elpasolite K$_{2}$NaCrF$_{6}$ | MACE-MPA-0 (machine-learned potential) | shear modulus (Hill average): 25.70 GPa | Young's modulus (Hill average): 63.48 GPa | elastic constant C11: 80.66 GPa | elastic constant C12: 19.64 GPa | elastic constant C44: 22.90 GPa
CrNb3S6 (P6322) | PBEsol | lattice constant a: 5.711 Å | lattice constant c: 11.89 Å | density: 5.175 g/cm³ | mean distance to the nearest neighbour: 2.393 Å | shortest distance from S to its first shell of neighbours: 2.365 Å | longest distance from S to its first shell of neighbours: 2.488 Å [lab value: a = 5.741, c = 12.101 Å (hexagonal Nb3CoS6 type, powder x-ray diffraction)]
Co$_{2}$Pt$_{5}$IrSi$_{8}$ (Cm) | PBEsol | mean distance from the Ir site to its 10 nearest neighbours: 2.608 Å
MgCdHgSe$_{3}$ (P3m1) | PBEsol | lowest optical phonon at the zone centre (negative if imaginary): 23.46 cm⁻¹